- PtBa2Te (space group Fm-3m): HSE06 calculated energy band gap 1.5 eV
- Ga3Na4Ge3O12Cl sodalite: HSE06 calculated energy band gap 5.5 eV
- InSbSe2 (space group R3m): r²SCAN decomposition energy ΔE_d (compound minus competing phases) 193 meV atom⁻¹
- TiZrBa2O6 (space group Fm-3m): r²SCAN+rVV10 formation energy per atom -3.6 eV per atom
- CsHgScS3 (space group Cmcm): r²SCAN+rVV10 mean atomic volume 26 A^3/atom
- AsI6P (space group P3): HSE06 calculated energy band gap 2.7 eV
- KScCr2O8 (space group C2/m): r²SCAN electronic contribution to the dielectric constant 3.27, minimum optical vibrational frequency 61 cm^-1, maximum phonon frequency ω_max at Γ (with NAC) 1046 cm^-1, largest principal refractive index 1.89, largest principal component of the Born dynamical charge on scandium 5.95 e
- PtTmOS2Cl (space group P-3m1): vdW-DF-cx volumetric mass density 7.17 g/cm3, decomposition energy ΔE_d (compound minus competing phases) 18 meV atom⁻¹
- Ag2Ca3LiP3 (space group Amm2): HSE06 calculated energy band gap 1.2 eV
- cubic Sn3Y: GGA-PBEsol ω_ln 8.2 meV, intrinsic London penetration depth 37 nm, ξ_clean 118 nm, Fermi-surface variation of the superconducting energy gap Δ 17 %, λ⟨ω²⟩ 98 meV²
- CdBa2Li (space group Fm-3m): LDA formation energy per atom -0.1 eV per atom
- KClO3 (space group R3m): HSE06 formation energy per atom -0.7 eV per atom; vs measured: KClO3 (monoclinic, P21/m): formation enthalpy = -93.5 kcal/mol (298 K)
- BaSb2S4 (space group C2/m): r²SCAN+rVV10 net spin moment 0.0 μB per atom
- CaMgZr2N4 (space group I-4m2): r²SCAN, of the electrons alone, at long wavelengths index of refraction (n) 2.973, optical anisotropy Δn 0.217
- LaAg3Al2 (space group P6/mmm): PBEsol with the coupling to phonons Sommerfeld constant γ 12.20 mJ/(mol K²)
- SrZnPF (space group P4/nmm): r²SCAN electronic contribution to the dielectric constant 6.24, min ω_opt(Γ) 76 cm^-1, maximum phonon frequency ω_max at Γ (with NAC) 387 cm^-1, wavenumber of the lowest infrared-active vibration 76 cm^-1, zero-frequency birefringence 0.60
- Mn2FeH2 (space group I4/mmm): r²SCAN net spin moment 0.0 μB per atom
- AlTi4N5 (space group P3m1), no spin: r²SCAN formation energy per atom -1.8 eV per atom
- NpS2 (space group Fm-3m): r²SCAN formation energy per atom -1.9 eV per atom
- Ni3Sn-type LaAl3 (space group P63/mmc): linear response in PBEsol electron-phonon coupling constant 0.27
- Li3F2 (space group P-3m1): GGA-PBE formation energy per atom -2.3 eV per atom
- PbIrNaH6 (space group P3m1): r²SCAN volumetric mass density 6.71 g/cm3, decomposition energy ΔE_d (compound minus competing phases) 48 meV atom⁻¹, E_coh per atom 2.95 eV per atom
- defect chalcopyrite HgIn2Te4 (space group I-4): AMSET without the carriers' screening of phonons (r²SCAN's bands fitted to HSE06's, with spin-orbit coupling) POP share of the total hole scattering rate at 300 K (pure crystal) 90 %
- PtTl2Br4 (space group I4/mmm), gap: HSE06, wavelength: 589, thickness: 500: r²SCAN with independent particles and HSE06's gap high-frequency dielectric constant ε_∞ in the independent-particle approximation 4.38
- Rh3Li2Ge (space group R-3m): r²SCAN (remark: the magnetic order is undecided) net spin moment 0.0 μB per atom
- InNaS2 (space group I-42d): r²SCAN mean atomic volume 27 A^3/atom; vs measured: InNaS2 (R-3m): volume = 20.76 Å³/atom (diffraction)
- Sr3As2O8 (space group R-3m): r²SCAN (remark: without LO-TO splitting) highest optical phonon frequency at Γ 876 cm^-1
- Zr4CN3 (space group I4/mmm): r²SCAN calculated energy band gap 0.0 eV
- NbGaSr2O6 (space group R-3): r²SCAN+rVV10 net spin moment 0.0 μB per atom
- AlCo2Si2 (space group P-3m1): r²SCAN+rVV10 net spin moment 0.0 μB per atom
- Ag2SrSnS4 (space group I222): r²SCAN highest hole effective mass in any crystal direction 1.033 m_0, VB1–VB2 splitting at the VBM 2.05 eV
- LuRa2SbO6 (space group Fm-3m): r²SCAN mean atomic volume 15 A^3/atom